Calculated properties

Ti6CoPt (I4/mmm), +1% biaxial strain in the (001) plane by r2SCAN => a-axis length 4.376 Å, cell parameter along the c axis 13.12 Å, calculated density 7.153 g/cc, average nearest-neighbor distance 2.700 Å, min. Co–1NN distance 2.667 Å, largest Co–ligand distance in the first coordination shell 2.667 Å
AgAlGeS4 (I-4) by PET-OMAD-S+D3(BJ) (machine-learned potential) => cell volume per atom 20.7 A^3/atom
Ti2CrCN2 (Fmm2) by r²SCAN+rVV10 (remark: doubtful: it includes the strain energy of another functional's geometry) => enthalpy of formation -1.35 eV per atom
Ni3Fe (Pmmm) by PBEsol+DMFT => long-time d-shell moment in the paramagnet (maximum over sites) 2.410 μB, max. instantaneous d moment 2.686 μB
CaGeCl4 (C2/m) by rev-vdW-DF2 => cell volume per atom 26.5 A^3/atom
Ti2Nb2MoNi (P4mm), +1.5% biaxial strain in the (110) plane by HISS => calculated energy gap 0.00 eV
CdMoN2 (P63mc), -1.5% uniaxial strain along [0001] by v2-sregTM => electronic DOS in a window of about ±0.2 eV centered on the Fermi energy 0.135 states/eV per atom
FrCs3H4O4 (P1), P1 order with 40% unlike pairs by HSE06 => cell volume per atom 19.8 A^3/atom
Sr2Zn3Ga4Sn (P-4m2) by PET-MAD-S 1.6 (machine-learned potential) => cell volume per atom 21.3 A^3/atom
HfTiSnS6 (R-3) by PBE0 => calculated energy gap 1.75 eV
SnTe2 (Fd-3m) by PBEsol+D3(BJ) => electronic DOS in a window of about ±0.4 eV centered on the Fermi energy 0.673 states/eV per atom
LaYAl2O6 (Pmma), Pmma order with 33% unlike pairs by r2SCAN => calculated energy gap 4.56 eV
PbSnSTe (P21/m) by r2SCAN => enthalpy of formation -0.44 eV per atom
CrPt5 (P4/mmm) by TM => calculated energy gap 0.00 eV
V4O9 (Pnma), +0.5% uniaxial strain along [010] by LDA => electronic DOS in a window of about ±0.4 eV centered on the Fermi energy 0.303 states/eV per atom, spin polarization around the Fermi energy 37.30 %, largest local spin magnetic moment μ_spin 0.946 μB
Au2MnSiS3Te (Cm) by PBEsol => mean Mn-site bond distance (CN = 6) 2.683 Å
nickeline (NiAs) (P63/mmc), +1.5% biaxial strain in the (10-10) plane by LDA => cell volume per atom 13.7 A^3/atom [expt.: unstrained NiAs (P63/mmc): volume = 14.07 Å³/atom (diffraction)]
C10H14O4Pt (P-1), -2.4% biaxial strain in the (001) plane by r²SCAN+rVV10 (remark: doubtful) => harmonic average of the effective mass of holes over crystal directions 1.779 m_e
Au2CuAlTe4 (Aem2), at 1 GPa by r2SCAN => electronic DOS in a window of about ±0.4 eV centered on the Fermi energy 0.510 states/eV per atom
YGa (Cmcm), +1% uniaxial strain along [100] by HSE12s => calculated energy gap 0.00 eV
Zn10SeSTe8 (C222) by PET-OMat-S (machine-learned potential) => softest optical mode frequency at q = 0 (negative if unstable) 40.89 cm^-1
AgGaS2 (R-3m) by optB88-vdW => harmonic average of the effective mass of holes over crystal directions 0.604 m_e
BaTi2O5 (C2/m), at 8 GPa by PBEsol => effective mass of electrons 0.81 m_e
Zr2V3Cu (R-3m) by r2SCAN => electronic DOS in a window of about ±0.2 eV centered on the Fermi energy 1.123 states/eV per atom